Ba$_3$Bi$_2$O$_9$Te (#165)
functional: r²SCANh
cell volume per atom: 16.4 Å3/atom
lab value: volume 16.41 Å³/atom (diffraction)

rock-salt LaTe (Fm-3m)
functional: revPBE
cell volume per atom: 34.8 Å3/atom
lab value: volume 32.91 Å³/atom (diffraction)

rocksalt BaS
functional: DFT-PBEsol
bulk modulus K: 46 GPa
lab value: bulk modulus 55.6 GPa

spinel Co$_2$O$_4$Zn
functional: vdW-DF-cx
remark: without LO-TO splitting
top zone-centre optical mode: 695 cm⁻¹
lab value: Co2O4Zn (spinel, Fd-3m): highest zone-centre phonon 686.31 cm⁻¹ (A1g, highest Raman mode, cation-disordered electrodeposited film, Raman spectroscopy)

pseudobrookite MgO$_5$Ti$_2$
functional: r²SCAN+D4
isotropic modulus of rigidity: 80.0 GPa
Young's modulus (isotropic average): 209 GPa
effective isotropic Poisson ratio: 0.306
stiffness matrix element C11: 336 GPa
stiffness matrix element C12: 160 GPa
stiffness matrix element C13: 113 GPa
lab value: Young's modulus 241 GPa (polycrystal)

alpha-Cd3P2 (P42/nmc)
functional: B3LYP
theoretical bandgap: 0.79 eV
lab value: band gap 0.5 eV

B$_6$Nd (#221)
functional: r²SCAN+rVV10
heat of formation: -0.55 eV atom⁻¹
lab value: formation enthalpy -327 kJ/mol (at 298 K)

SrGeO3 (Pm-3m)
functional: revPBE
isotropic modulus of rigidity: 109 GPa
Young's modulus (isotropic average): 263 GPa
effective isotropic Poisson ratio: 0.200
stiffness matrix element C11: 256 GPa
stiffness matrix element C12: 91.1 GPa
stiffness matrix element C13: 91.1 GPa

A15 Nb$_3$Pb
functional: rev-vdW-DF2
magnetic moment per atom: 0.00 μB per atom

AgI$_2$O$_8$V (#56)
functional: PBE+D3
cell volume per atom: 14.0 Å3/atom

As$_2$BaMn$_2$ (#139)
functional: rVV10
theoretical bandgap: 0.05 eV
lab value: band gap 0.86 eV (single crystal, infrared transmission)

strontianite (CO$_3$Sr) (#62)
functional: revPBE+D3
a-axis lattice constant: 6.043 Å
cell length b: 5.158 Å
lattice parameter c: 8.463 Å
lab value: a = 5.997, b = 5.09, c = 8.358 Å (diffraction, on the paper's own axes)

SnF4 (I4/mmm)
functional: LAK
heat of formation: -2.70 eV atom⁻¹
lab value: formation enthalpy -1188 kJ/mol, or -2.463 eV/atom (298.15 K)

Fe2P-type GePd$_2$
functional: r²SCAN+D3
heat of formation: -0.54 eV atom⁻¹

ordered Mg$_{0.75}$Cd$_{0.25}$ (#194)
functional: revPBE
cell volume per atom: 22.6 Å3/atom

LuNaS$_2$ (#166)
functional: SCAN
cell volume per atom: 21.3 Å3/atom
lab value: volume 21.69 Å³/atom (300 K, diffraction)